Simulation summary

[r2SCAN+rVV10] beryllium chloride (BeCl₂) (#64), (011) surface (remark: perhaps lowered by a distortion): E_surf = 0.25 J m⁻²
[r²SCAN] calcium iridium silicide (CaIrSi) (#62), (101) surface: E_surf = 0.80 J m⁻²
[r²SCAN] BaNi2P8 (Fm-3m), (310) surface, no spin: E_surf = 0.25 J m⁻²
[r2SCAN+rVV10] rubidium calcium iodide (RbCaI₃) (#62): mass per unit volume = 4.12 g cm⁻³, decomposition energy ΔEd (compound minus competing phases) = -18 meV atom⁻¹, atomisation energy per atom = 3.30 eV per atom
[r²SCAN] calcium vanadium oxide (CaV₄O₁₁) (#12): average volume per atom = 14.1 Å3/atom
[r2SCAN+U] calcium cobalt oxide (CaCo₅O₁₀) (#15): lowest energy among non-FM spin configurations, referenced to FM = -16 meV per magnetic atom
[r²SCAN] VTc₇ intermetallic (#187): mass per unit volume = 10.80 g cm⁻³, decomposition energy ΔEd (compound minus competing phases) = 141 meV atom⁻¹, atomisation energy per atom = 6.02 eV per atom, total DOS at the Fermi energy = 1.08 per eV per atom
[r2SCAN, static, by perturbation theory] MoCdSeO₆ (#18): static Kurtz–Perry effective NLO coefficient dKP = 4.41 pm/V, static SHG d_max (parallel polarizations) = 6.02 pm/V
[Boltzmann equation in PET-OMat, on a structure that the potential relaxed and DFT didn't] chromium tantalum oxide (CrTaO₄) (#12), temperature: 300: κC/(κP + κC) at room temperature (phonon BTE, ML potential) = 1.00 %, four-phonon scattering fraction for heat-carrying phonons at room temperature (BTE, MLIP) = 3.0 %, phonon mean free path at 50% cumulative lattice thermal conductivity at room temperature (BTE, machine-learning potential) = 94.3 nm, 300 K lattice thermal conductivity (LTC) along a from the Peierls–Boltzmann equation using a machine-learned potential = 15.82 W/(m·K), lattice thermal conductivity κb at room temperature from BTE calculations with an ML potential = 28.22 W/(m·K), phonon thermal conductivity along the c axis at room temperature from the BTE with an ML potential = 16.21 W/(m·K)
[r²SCAN] Co₅Si₉P (#2): enthalpy of formation = -0.40 eV per atom
[r2SCAN+rVV10] neodymium telluride (NdTe) (#225): average volume per atom = 31.7 Å3/atom; vs observed: volume = 30.99 Å³/atom (diffraction)
[r2SCAN+rVV10] beryllium tin telluride (Be₇SnTe₈) (#156), (112̄2) surface (remark: perhaps lowered by a distortion): E_surf = 0.58 J m⁻²
[r²SCAN] Mg₄P₆N₁₂S (#217): r2SCAN full-QHA average linear CTE at room temperature = 2.7 10⁻⁶/K, degree of cancellation of the positive thermal expansivity contribution by negative-γ phonon modes at room temperature (r2SCAN meta-GGA) = 11 %
[r2SCAN+rVV10] Ga8Bi3Sb5 (Pm): average volume per atom = 29.5 Å3/atom
[r²SCAN] RbTe₂O₆ (#12): εs = 19.6
[Boltzmann equation in r2SCAN+U] HfNiSi₂O₇ (#5), temperature: 300 (remark: without scattering by spins): κl,avg (300 K, phonon BTE, r2SCAN+U) = 3.63 W/(m·K), lattice thermal conductivity along the least conductive direction at room temperature (r2SCAN+U) = 3.20 W/(m·K), lattice thermal conductivity anisotropy κ_max/κ_min at room temperature (r2SCAN+U, BTE) = 1.19
[strained cells' stresses (r2SCAN)] Ga₄PbGe₃Sb₄O₂₄ (#25), temperature: 300, bands: hse06, carriers: electrons, doping: 19: longitudinal modulus used as AMSET input = 362 GPa
[a calculation of effective masses (r2SCAN on HSE06's structure, without spin-orbit coupling)] TaTlO₃F₂ (#9): energy separation between the CBM and the opposite-spin conduction band edge = 0.00 eV, CB to CB+1 separation ΔE at the CBM k-point = 2.31 eV, smallest energy separation to the next band among states near the valence band maximum = 0.52 eV, lowest hole effective mass in any crystal direction = 1.96 m_0, splitting between the spin-up and spin-down valence band maxima = 0.00 eV, VB1–VB2 splitting at the VBM = 0.60 eV
[a fit to the RPA's screening (on r2SCAN's bands)] BeAl4S7 (C2): inverse screening length μ = 1.25 Å⁻¹
[r2SCAN+rVV10] Cs2NiSe16 (P42/nbc): shear modulus = 11 GPa, Young's modulus (Y) = 27 GPa
[r²SCAN] Fe₃Al intermetallic (#139): magnetic moment = 1.84 μ_B/atom; vs observed: Fe3Al (Fm-3m): saturation moment per atom = 1.3 μB
[r²SCAN] WSi2N4 (R3m): ion-clamped dielectric constant (r²SCAN) = 6.49
[r²SCAN] Sn₄Ag₆PdSi₆As₁₂ (#217): enthalpy of formation = -0.04 eV per atom
[Meep, on r2SCAN with the gap of HSE06] half-Heusler SnPdTi: wire-grid polarizer extinction ratio at 365 nm = 33.2 dB, TM transmittance of the wire-grid polarizer at 365 nm = 64 %